M06-HF gives ordered Al0.5Ga0.5N in R3m, No. 160 (ε_biax = +1.6% in the (0001) plane) (remark: doubtful: the k-points may have missed a band edge, or a crossing of bands) a theoretical Eg of 10.2 eV.
HSE12 predicts that CaRuPtSi2 (calcium ruthenium platinum silicide) in I-4m2, No. 119 has a lowest zone-center optical phonon frequency (negative if imaginary) of 150.5 1/cm.
optB88-vdW predicts that Ir2Cu3Al3 intermetallic in P-62m, No. 189 has a near-Fermi-level density of states (DOS, window half-width ≈ 0.2 eV) of 0.281 states/eV per atom.
N12 gives Zr2Co intermetallic in I4/mmm, No. 139 (lattice fixed to that of Ti2Co) (remark: without LO-TO splitting) a highest-frequency Γ mode without LO–TO splitting of 298 1/cm.
HSE06 gives PdPtAg2 intermetallic in F222, No. 22 a theoretical Eg of 0.0 eV.
PBEsol predicts that CaZnSi in P63/mmc has an a-axis lattice constant of 4.181 Å, a c-axis length of 8.075 Å, a mass density of 3.629 g cm⁻³ and an average nearest-neighbor distance ⟨dNN⟩ of 2.658 Å.
r2SCAN gives CsKAg2ZrS4 in P2, No. 3 an average volume per atom of 28 Å3/atom.
PBEsol gives VTe4 in P4/mcc a lowest zone-center optical phonon frequency (negative if imaginary) of -145.0 1/cm.
HISS predicts that HfSe3 (hafnium selenide) in P21/m, No. 11 (uniaxial strain ε = -0.75% along [010]) has a theoretical Eg of 1.2 eV. When unstrained HfSe3 (P21/m) is measured, the band gap is 1.02 eV.
r2SCAN gives Pt3Cd2 intermetallic in P-3m1, No. 164 an average volume per atom of 17 Å3/atom.
PBEsol predicts that CoPdSi2 (cobalt palladium silicide) in Pmc21, No. 26 (lattice fixed to that of IrPdSi2) has an e-ph coupling constant of 0.340 and an electron mean free path at 300 K of 5.851 nm.
rev-vdW-DF2 gives Sc3Cu2Zn3 intermetallic in P-62m, No. 189 a near-Fermi-level density of states (DOS, window half-width ≈ 0.2 eV) of 0.870 states/eV per atom.
HSE06 gives BeZn4Se2Te3 in Cm, No. 8 a lowest zone-center optical phonon frequency (negative if imaginary) of 49.22 1/cm.
HSE06 predicts that BiBr3 (bismuth bromide) in C2/m, No. 12 (ε_biax = +1% in the (001) plane) has a theoretical lowest direct band-gap energy E_dir of 3.472 eV.
B3LYP predicts that Y3CuO6 (yttrium copper oxide) in P-1, No. 2 has a theoretical lowest direct band-gap energy E_dir of 2.820 eV.
r2SCAN predicts that K2HfCl2I4 in C2/m, No. 12 has a minimum first-shell coordination distance d_min of Cl of 2.426 Å and a distance from chlorine to the furthest atom in its first coordination sphere of 2.426 Å.
MS-B86bl gives LaAu2ZnAl intermetallic in I-4m2, No. 119 a near-Fermi-level density of states (DOS, window half-width ≈ 0.2 eV) of 0.648 states/eV per atom.
PET-MAD-S 1.6 (machine-learned potential) predicts that FrTl2NbS4 in I-42m has an average volume per atom of 33 Å3/atom.
r2SCAN predicts that NiAlAs in F-43m has a lowest zone-center optical phonon frequency (negative if imaginary) of 201.8 1/cm.
HSE06 predicts that EuNi2Si2 (europium nickel silicide) in I4/mmm, No. 139 has a magnetization M of 0.0 μB/atom.
BLYP gives Ag2SiSe3 in Cmc21, No. 36 (remark: doubtful: it includes the strain energy of another functional's geometry) an E_form of -0.3 eV/atom.
SevenNet-l3i5 (machine-learned potential) gives SrPtZn intermetallic in P63/mmc, No. 194 a second-order elastic constant C44 of 22.17 GPa, a Hill-averaged Poisson ratio of 0.378, a longitudinal sound speed in the polycrystalline material of 3.162 km s⁻¹, a polycrystalline shear wave velocity of 1.401 km s⁻¹ and a Debye temperature from elastic constants of 163.7 K.
PBEsol predicts that Cs6B2SO5 in Pm, No. 6 has a maximum zone-centre phonon frequency ω_max of the modelled cell of 1303 1/cm and an energy of mixing ΔE_mix (reference states: Cs3BO3 and Cs3BS3, both in space group P63/m) of 3.260 meV per atom.
GW (G0W0 from r2SCAN) predicts that GaB2P3 in P3m1, No. 156 (at a pressure of 4 GPa) has a theoretical Eg of 0.8 eV.
BEEF-vdW gives Ba3Zn intermetallic in P4/mmm, No. 123 a near-Fermi-level density of states (DOS, window half-width ≈ 0.4 eV) of 1.303 states/eV per atom.
r2SCAN predicts that BaSr2CaPt intermetallic in P4/mmm, No. 123 has an average volume per atom of 43 Å3/atom.
HSE06 predicts that Zr2VIn3 intermetallic in R-3m, No. 166 (lattice fixed to that of Zr2VAl3) has a theoretical Eg of 0.0 eV.
r2SCAN predicts that ZrCoGe2 in P4/nmm has an electrical resistivity at 300 K of 20 μΩ·cm.
rigid-ion Morse (force field) gives MgZn2O3 (magnesium zinc oxide) in I-4m2, No. 119 (ε_biax = -1% in the (001) plane) a total energy per atom referenced to zero strain of 0.571 meV per atom and a mean in-plane stress (negative in compression) of -0.795 GPa.
WC gives MoRh2Zn intermetallic in I4/mmm, No. 139 an average volume per atom of 14 Å3/atom.
r2SCAN gives monoclinic NiTi (uniaxial strain ε = -2% along [100]) a near-Fermi-level density of states (DOS, window half-width ≈ 0.2 eV) of 0.497 states/eV per atom, a Fermi-surface average of vF of 2.586 10⁵ m/s, a total energy per atom referenced to zero strain of 2.467 meV per atom and a σ_uniaxial (tensile > 0) of -2.742 GPa.
PBEsol gives HfWGe2Si2 in P4mm, No. 99 a near-Fermi-level density of states (DOS, window half-width ≈ 0.2 eV) of 0.287 states/eV per atom, a VRH shear modulus G of 127.8 GPa, a modulus of elasticity (Hill average) of 304.9 GPa, a second-order elastic constant C11 of 279.4 GPa, a second-order elastic constant C12 of 115.8 GPa and a second-order elastic constant C13 of 98.82 GPa.